First-principles data

PBE run on monoclinic GaAl2N3 [Pm], under uniaxial strain of +1% in the [010] direction, other dimensions fixed finished: mean distance to the closest neighbouring atom = 1.917 angstrom, distance from nitrogen to the closest atom in its first coordination shell = 1.901 angstrom, maximum distance from N to its first-shell neighbors = 1.976 angstrom
rSCAN run on monoclinic Ti2V2Si3Ge [Pm], ε_[100] = +1.2%, uniaxial finished: DOS near E_F (about ±0.2 eV) = 0.644 states/eV per atom
r2SCAN run on WMoO6, two-dimensional (2D) nanosheet (remark: doubtful) finished: VBM depth below vacuum = 8.51 eV
PBEsol run on alpha-CaGe2 finished: formation energy from the elements = -0.51 eV atom⁻¹
PBE run on 3C-Ag finished: single-crystal elastic constant C44 = 41.55 GPa [measured: C44 = 46.1 GPa]
PBE+D4 run on tetragonal SrZnNF [P4/nmm] finished: average volume per atom = 14.4 Å^3/atom
PBE run on trigonal Ti2Nb [P-3m1] finished: lattice parameter a = 2.910 angstrom, c lattice constant = 14.52 angstrom, calculated density = 5.883 g/cm³, mean distance to the closest neighbouring atom = 2.872 angstrom
PBE+U run on monoclinic Ag3AuV2O6 [Pc] finished: average volume per atom = 13.8 Å^3/atom
HSE06 run on PtAsF, sheet finished: calculated lowest direct band-gap energy E_dir = 3.046 eV
PET-OMat-S (machine-learned potential) run on cubic Ba2GaSbS6 [Fm-3m] finished: formation energy from the elements = -0.90 eV atom⁻¹
GLLB-SC run on trigonal CdZnSe2 [P3m1], same cell size and shape as CdZnS2 finished: electron effective mass = 0.13 m_e
PBE run on cubic As2Pb2O7 [Fd-3m] (remark: doubtful) finished: DOS near E_F (about ±0.4 eV) = 0.316 states/eV per atom